Crystal & Space group & System & Method & Remark & Result & experiment \\
\hline
defect zinc-blende C3P4 & - & ISPIN = 1 & r²SCAN & - & cell volume per atom 10.6 Å³/atom & - \\
MnAsSe3(001) slab & #12 & - & r2SCAN+rVV10 & - & specific surface energy 0.14 J/m^2 & - \\
Th5Co2 & C2/c & - & r²SCAN & - & cell volume per atom 26.1 Å³/atom & - \\
SrCaPb & Pnma & (201) surface & r²SCAN & - & specific surface energy 0.70 J/m^2 & - \\
Cu5Au3 & Cmmm & (221) surface & RPBE & - & specific surface energy 0.83 J/m^2 & - \\
Ta4Ba5O15(0001) slab & #164 & - & r2SCAN+rVV10 & - & VBM depth below vacuum 5.02 eV & - \\
BaAg2 & Imma & - & DFT-LDA & - & ΔE_f -0.26 eV per atom & - \\
InCu3O6 & #65 & - & r²SCAN & - & total magnetic moment per atom 0.00 μB/atom & - \\
Mn3TaHf2 & #194 & - & r²SCAN & - & cell volume per atom 16.7 Å³/atom & - \\
HfMnSi & Pnma & (101) surface & RPBE & on (101), next to Hf and Mn & RPBE energy of H2O fragments coadsorbed on neighboring sites -2.74 eV & - \\
InWTi2(331) slab & #225 & - & r²SCAN & - & specific surface energy 2.20 J/m^2 & - \\
YSb3Se6 & P21/m & - & DD-r2SCANH with spin-orbit coupling & - & lowest direct band-to-band transition energy minus band gap in DD-r2SCANH 0.06 eV & - \\
ordered inverse spinel magnesium indate & #91 & - & an optimally tuned hybrid (PBE-based, with a spin-orbit correction) & - & calculated difference between the minimum direct gap and the fundamental gap with the optimally tuned hybrid functional 0.02 eV & - \\
Pd5B2 & #15 & - & r²SCAN & - & theoretical density 10.58 g/cm3; E_compound − E_competing phases 8 meV/atom; energy of cohesion 4.96 eV per atom; total DOS at the Fermi energy 0.31 per eV per atom & density = 10.684 g/cm³ (X-ray) \\
CuZr2Ge4 & #38 & - & r2SCAN+rVV10 & - & theoretical density 7.34 g/cm3; E_compound − E_competing phases 230 meV/atom; energy of cohesion 4.98 eV per atom; total DOS at the Fermi energy 0.42 per eV per atom & - \\
Ag2Pa(11-22) slab & #191 & - & r2SCAN+rVV10 & - & work function φ 3.71 eV & - \\
Ba3La4O9 & R3 & Ca on La's site & r2SCAN, against HSE06's band edges & - & donor ionization energy 3.64 eV; ionization energy of the deepest defect level, measured from the nearer band edge 0.73 eV; acceptor level above the VBM 0.73 eV; classical energy barrier to non-radiative capture at the defect 0.58 eV; photon energy at the acceptor emission maximum 1.99 eV & - \\
La2SbN & #64 & - & r2SCAN+rVV10 & - & total magnetic moment per atom 0.00 μB/atom & - \\
HfGeTe4 & Cmc21 & - & HSE06+D3 & - & calculated smallest direct gap 0.66 eV; calculated band gap with SOC 0.46 eV; theoretical density 7.75 g/cm3; E_compound − E_competing phases -20 meV/atom & optical gap = 0.6 eV (assuming an indirect gap, at room temperature, from a Tauc plot of absorption), density = 7.35 g/cm³ (orthorhombic, 113 K, X-ray density) \\
InSb3Te6 & #11 & - & r2SCAN+rVV10 & - & theoretical density 6.06 g/cm3; E_compound − E_competing phases 72 meV/atom; energy of cohesion 2.73 eV per atom & - \\
NbCuO3(110) slab & #12 & - & HSE06, as a correction to r2SCAN & about 0.7 eV less on a face of like energy & EA (HSE06) 4.84 eV; ionisation energy (IE) of the most stable crystal face calculated with HSE06 7.05 eV & - \\
ScAuO2(10-10) slab & #194 & - & r²SCAN & - & specific surface energy 0.86 J/m^2 & - \\
Cu6ZnIn & Pmm2 & - & r²SCAN & - & shear modulus 39 GPa; Young's modulus 107 GPa & - \\
MoSr16Si7O32(101) slab & #1 & - & GGA-PBEsol & - & specific surface energy 0.82 J/m^2 & - \\
V2CrLi3O6 & #12 & - & r²SCAN & - & incompressibility 133 GPa & - \\
orthorhombic strontium tin oxide & #62 & neutral V_{O} & r²SCAN & - & M_tot(with vacancy) − M_tot(pristine) 0.00 Bohr magnetons & - \\
SnTm8Pb15Sb8O48 & #1 & - & r2SCANh & 4f moments left out & total magnetic moment per atom 0.00 μB/atom & - \\
Dy2CuAl3 & R-3m & - & r²SCAN & - & incompressibility 88 GPa & - \\
FeTiSb & #216 & ISPIN = 1 & r²SCAN & - & ΔE_f -0.21 eV per atom & - \\
HfNi4Pd & F-43m & (111) surface & r²SCAN & - & specific surface energy 2.31 J/m^2 & - \\
CdHg4S5 & #156 & - & r2SCAN+rVV10 & - & incompressibility 62 GPa & - \\
α-strontium carbodiimide(011) slab & #62 & - & r2SCAN+rVV10 & - & specific surface energy 0.54 J/m^2 & - \\